Computed values

Calculations on MgLa2Y [P4mm, #99] with DFT-HSE06 (remark: without LO-TO splitting) yield a highest zone-center phonon frequency of 213 cm-1.

Calculations on L12 VPd3 (biaxial ε∥ = +2.4%, (111) plane) with DFT-HSE06 (remark: not the ground state; without LO-TO splitting) yield a highest zone-center phonon frequency of 196 cm-1.

With PET-OMat-S (machine-learned potential), we obtain for beta-ZrSi (uniaxially strained by +2.4% along [010], zero transverse strain) (remark: without LO-TO splitting) a highest zone-center phonon frequency of 371 cm-1.

Calculations on Zr2FeRh [P4/mmm, #123] with DFT-r2SCAN (remark: without LO-TO splitting) yield a highest zone-center phonon frequency of 241 cm-1.

With BEEF-vdW, we obtain for CuAu-ordered CuInS2 (remark: without LO-TO splitting) a highest zone-center phonon frequency of 281 cm-1. When CuInS2 (I-42d) is measured, the highest zone-centre phonon is 328 cm⁻¹ (infrared spectroscopy).

Calculations on Sr2Sc2O5 [C2/m, #12] (keeping the Ba2Sc2O5 lattice) with DFT-PBEsol (remark: without LO-TO splitting) yield a highest zone-center phonon frequency of 580 cm-1.

With PET-OMat-S (machine-learned potential), we obtain for ZrIrZnIn [F-43m, #216] (under uniaxial strain of +1% in the [110] direction) (remark: without LO-TO splitting) a highest zone-center phonon frequency of 189 cm-1.

Calculations on ZrCoAs [F-43m] (-1.2% biaxial strain in the (001) plane) with PET-OMat-S (machine-learned potential) (remark: without LO-TO splitting) yield a highest zone-center phonon frequency of 255 cm-1.

With PET-OMAD-S (machine-learned potential), we obtain for ordered In0.5Al0.5Bi [P-4m2, #115] (keeping the InAlSb2 lattice) (remark: without LO-TO splitting) a highest zone-center phonon frequency of 312 cm-1.

Calculations on Ti5Si [Cmmm, #65] with DFT-HSE06 (remark: without LO-TO splitting) yield a highest zone-center phonon frequency of 337 cm-1.

With DFT-PBEsol, we obtain for SrMoF6 [C2/m, #12] (remark: without LO-TO splitting) a highest zone-center phonon frequency of 605 cm-1.

With r²SCAN+D4, we obtain for Ba2Lu2O5 [P4/mmm, #123] (biaxial ε∥ = +1.5%, (001) plane) (remark: without LO-TO splitting) a highest zone-center phonon frequency of 740 cm-1.